Calculated properties

Formula  Space group  System  Theory  Remark  Result  observed
Li$_2$TaNbO$_6$  No. 146  under biaxial strain of +1.5% in the (11$\bar{2}$0) plane  GGA-PBE  -  volume 11.1 Å³ per atom  -
Sn$_3$N$_4$  No. 220  -  LDA  -  bulk modulus 107 GPa  Sn3N4 (γ, spinel, Fd-3m): bulk modulus = 149 GPa (equation of state)
rocksalt ZnO  -  under biaxial strain of +1.5% in the (001) plane  GGA-PBE  without LO-TO splitting  highest zone-center phonon frequency 274 cm⁻¹  unstrained ZnO (P63mc): highest zone-centre phonon = 551.7 cm⁻¹ (single crystal, 10 K, inelastic neutron scattering)
B2 NiMn  -  at p = 8 GPa  r²SCAN  -  density of states at the Fermi level 0.564 states/eV per atom; mean Fermi velocity 4.332 10⁵ m/s; spin polarisation near the Fermi level -48.77 %; largest spin moment on one atom 3.770 μB  -
β-FeB  -  -  MS2  doubtful: it includes the strain energy of another functional's geometry  formation energy -0.26 eV per atom  formation enthalpy = -71.13 kJ/mol, or -0.3686 eV/atom (298 K)
NbSF2  P4/mmm  -1.5% biaxial strain in the (001) plane  MS2  -  density of states within about 0.2 eV of the Fermi level 0.438 states/eV per atom; mean Fermi velocity 5.180 10⁵ m/s; mean in-plane stress, positive in tension -4.635 GPa  -
BaSrZr2O6  Amm2  on the lattice of BaSrTi2O6  GGA-PBEsol  -  mean distance to the nearest neighbour 2.087 Å; mean distance from the Zr site to its 6 nearest neighbours 2.001 Å  -
NaO$_3$Cl  No. 11  -  GGA-PBEsol  without LO-TO splitting  highest zone-center phonon frequency 957 cm⁻¹  NaO3Cl (P213): highest zone-centre phonon = 984 cm⁻¹ (Raman)